{"compound": "Mg2Sb3As", "space_group": "C2, monoclinic", "method": "SevenNet-0 (machine-learned potential)", "average volume per atom [A^3/atom]": 29.5}
{"compound": "Mg4NiRh", "space_group": "Cmmm, orthorhombic", "system": "under biaxial strain of -2% in the (010) plane", "method": "HISS", "average volume per atom [A^3/atom]": 16.3}
{"compound": "In3AlP2As2", "space_group": "P3m1, trigonal", "system": "[1-100] axis strained uniaxially by -3%", "method": "GFN1-xTB (tight binding)", "average volume per atom [A^3/atom]": 25.1}
{"compound": "CaMg3Bi2N6", "space_group": "P1", "method": "PET-OMAD-S (machine-learned potential)", "average volume per atom [A^3/atom]": 15.3}
{"compound": "HfRhNiCu", "space_group": "Pmmm, orthorhombic", "method": "PET-OMat-S (machine-learned potential)", "average volume per atom [A^3/atom]": 14.1}
{"compound": "CaAgMgSi2", "space_group": "I-4m2, tetragonal", "method": "PBEsol", "average volume per atom [A^3/atom]": 19.4}
{"compound": "CsRbInGaO4", "space_group": "I-4, tetragonal", "method": "r²SCAN+D4", "average volume per atom [A^3/atom]": 18.5}
{"compound": "CdScSe2", "space_group": "P4/mmm, tetragonal", "method": "LDA", "average volume per atom [A^3/atom]": 21.0}
{"compound": "SiGe", "space_group": "P-4m2", "system": "+3% uniaxial strain along [100]", "method": "PBEsol", "average volume per atom [A^3/atom]": 21.6}
{"compound": "Pt2CdCu", "space_group": "P4/mmm, tetragonal", "method": "MACE-MPA-0 (machine-learned potential)", "average volume per atom [A^3/atom]": 15.7}
{"compound": "Ge5SSe3Te", "space_group": "R3m, rhombohedral", "method": "HSEsol+SOC", "average volume per atom [A^3/atom]": 22.5}
{"compound": "Hf2OS", "space_group": "P6_3/mmc, hexagonal", "method": "r2SCAN", "average volume per atom [A^3/atom]": 14.2}
{"compound": "CaAuP", "space_group": "Amm2, orthorhombic", "method": "PET-OMAD-S (machine-learned potential)", "average volume per atom [A^3/atom]": 20.4, "observed": "CaAuP (P63/mmc): volume 20.47 Å³/atom (diffraction)"}
{"compound": "LiNaZnS2", "space_group": "C2/c, monoclinic", "method": "optPBE-vdW", "average volume per atom [A^3/atom]": 22.2}
{"compound": "TiRhPdAg", "space_group": "Pmmm", "method": "PET-MAD-S 1.6 (machine-learned potential)", "average volume per atom [A^3/atom]": 15.1}
{"compound": "SnPbGe2Si8", "space_group": "P1", "system": "+2.4% biaxial strain in the (010) plane", "method": "PET-OMat-S (machine-learned potential)", "average volume per atom [A^3/atom]": 24.2}
{"compound": "Cs2Cd2SSe2", "space_group": "C2/m", "system": "+2% biaxial strain in the (100) plane", "method": "PBEsol", "average volume per atom [A^3/atom]": 33.3}
{"compound": "Cd5SSe3Te", "space_group": "R3m, rhombohedral", "system": "[11-20] axis strained uniaxially by +2.4%", "method": "PET-MAD-S 1.6 (machine-learned potential)", "average volume per atom [A^3/atom]": 29.5}
{"compound": "LiCd2GaTe4", "space_group": "I-42m", "system": "at 3 GPa", "method": "r2SCAN", "average volume per atom [A^3/atom]": 30.3}
{"compound": "Ti2CuPd5", "space_group": "I4/mmm, tetragonal", "method": "EAM (force field)", "average volume per atom [A^3/atom]": 15.4}
{"compound": "TaCo2B2", "space_group": "I4/mmm, tetragonal", "system": "under biaxial strain of -0.75% in the (110) plane", "method": "HSE03", "average volume per atom [A^3/atom]": 9.3}
{"compound": "MgCd2HgSe4", "space_group": "I-42m, tetragonal", "system": "under biaxial strain of -1.2% in the (001) plane", "method": "PET-MAD-S 1.6 (machine-learned potential)", "average volume per atom [A^3/atom]": 28.2}
{"compound": "Ru2N", "space_group": "R-3m, rhombohedral", "system": "external pressure of 8 GPa", "method": "PBEsol", "average volume per atom [A^3/atom]": 10.6}
{"compound": "MoRuIrO6", "space_group": "P3m1, trigonal", "system": "under biaxial strain of +0.5% in the (0001) plane", "method": "HSE06", "average volume per atom [A^3/atom]": 9.6}